Computed values

Ru3Mo2NiCu2 [C222] by SCAN -> DOS within ~0.2 eV of E_F 0.881 states/eV per atom
ordered SrZr0.5Ti0.5O3 [P4mm] by DFT (LDA) -> calculated E_g (direct) 2.264 eV
AuAg2Ga2 [Aea2] by DFT-PBEsol -> average volume per atom 17.7 A^3/atom
HfSn3S8 [Cmmm], at 1.5 GPa by PET-MAD-S 1.6 (machine-learned potential) -> average volume per atom 22.3 A^3/atom
L12 TiPd3 [Pm-3m] by DFT-PBEsol -> average volume per atom 14.5 A^3/atom; vs experiment: volume = 13.94 Å³/atom (diffraction)
Ga2AlP3 [P3m1], +2.4% biaxial strain parallel to (0001), zero out-of-plane strain by GFN1-xTB (tight binding) -> minimum optical phonon frequency ω_min at the Γ point (imaginary modes negative) 46.71 cm⁻¹
ScAl3N4 [Cm] by DFT-PBE -> harmonic average of the effective mass of holes over crystal directions 2.987 m_e
ordered ZnSe0.5S0.25Te0.25 [Pm], ε_biax = -0.75% in the (010) plane by HSE06@PBE -> calculated E_g (direct) 1.803 eV
diindium trioxide [R-3] by SevenNet-0 (machine-learned potential) -> G_H 50.41 GPa, E_Hill 132.2 GPa, elastic tensor component C11 234.4 GPa, elastic tensor component C12 111.5 GPa, elastic tensor component C13 65.55 GPa, elastic tensor component C33 144.9 GPa; vs experiment: In2O3 (phase not stated): Young's modulus = 160.03 GPa (film, 298 K, crystallised by plasma bombardment at -800 V bias, on glass, 30 nm indentation depth, nanoindentation)
Si2O3H2 [R-3] by r²SCAN+D3(BJ) -> average volume per atom 12.0 A^3/atom; vs experiment: volume = 13.20 Å³/atom (diffraction)
PbCdSSe [R3m], under 2 GPa by revPBE+D3(BJ) -> calculated E_g (direct) 1.026 eV
sodium ferrite [C2/m], -2% uniaxial deformation along [001] by PET-OMat-S (machine-learned potential) -> average volume per atom 10.8 A^3/atom; vs experiment: unstrained NaFeO2 (Pna21): volume = 13.60 Å³/atom (diffraction)